crystal, symmetry, system, experiment, functional, remark, E_form [eV/atom]
AgCo3, Pm-3m, -, -, MACE-MPA-0 (machine-learned potential), -, 0.38
In2AlAsSb2, Imm2, -, -, GGA-PBEsol, -, -0.13
ScNbCS, R3m, -, -, PET-OMat-S (machine-learned potential), -, -1.06
Nb4BPTe2, P-3m1, -, -, vdW-DF-cx, doubtful: it includes the strain energy of another functional's geometry, -0.50
Ca2SbTaO6, I4/m, -, -, GGA-PBE, -, -2.43
IrAuAg2, Pmm2, -, -, PET-OMat-S (machine-learned potential), -, 0.26
GeInSbSe4, I-4m2, -, -, MACE-MPA-0 (machine-learned potential), -, -0.25
ordered Hf0.5Ti0.5O2, I41/a, -, "HfTiO4 (orthorhombic alpha-PbO2 type, disordered, Pbcn): formation enthalpy -2034 kJ/mol (powder, 298 K, oxide-melt solution calorimetry with tabulated oxide enthalpies)", RPBE, doubtful: it includes the strain energy of another functional's geometry, -3.12
RbLiTa2O6, Fm-3m, -, -, GGA-PBEsol, -, -2.65
YScGaN3, P3m1, -, -, GGA-PBE, doubtful: it includes the strain energy of another functional's geometry, -1.12
Al3PAsSb, P3m1, -, -, GGA-PBEsol, -, -0.33
Ta2F, C2/m, -, -, PET-MAD-S 1.6 (machine-learned potential), -, -1.05
Al4P3N, Amm2, -, -, MACE-MPA-0 (machine-learned potential), -, -0.67
silicon diphosphate, P63/m, initial structure: P63, -, MACE-MPA-0+D3(BJ) (machine-learned potential), -, -2.52
Zr3Co3GeSi2, P-62m, -, -, GGA-PBE, -, -0.74
lanthanum copper oxyselenide, P4/nmm, -, -, AM05, doubtful: it includes the strain energy of another functional's geometry, -1.98
bismuth diselenide, C2/m, -, -, SCAN, doubtful: it includes the strain energy of another functional's geometry, -0.21
Sr2Cu3O4Cl2, I4/mmm, -, -, PW91, doubtful, -1.69
CoNi2Cu, C2/m, -, -, LDA, doubtful: it includes the strain energy of another functional's geometry, 0.07
KLaHf2O6, Amm2, -, -, GGA-PBEsol, -, -3.30
ordered In0.5Ga0.5P, P3m1, -, -, GGA-PBEsol, -, -0.26
Pb2RuSnO6, I4/m, -, -, PW91, doubtful: it includes the strain energy of another functional's geometry, -1.14
TiSn3S3Se5, P3m1, -, -, rev-vdW-DF2, -, -0.59
HfMoS4, P-6m2, -, -, PBE+D3(BJ), -, -1.17
ordered WSe0.5Te1.5, -, ultrathin sheet, -, PW91, doubtful: it includes the strain energy of another functional's geometry, -0.13
Ga2AlBSb4, R3m, -, -, LDA, -, 0.09
Fe7PtPd6, P4/mmm, -, -, SevenNet-l3i5 (machine-learned potential), -, -0.13
VMoN2, P-3m1, -, -, GGA-PBEsol, -, -0.93
Cd3Al2O6, R3m, -, -, SevenNet-0 (machine-learned potential), -, -1.74
NbSiC2, P3m1, -, -, GGA-PBEsol, -, 0.07
MgIn3, P4/mmm, relaxed from Cmmm, -, LDA, -, -0.05
Sr2ZrTiO6, I4/m, -, -, GGA-PBE, -, -3.21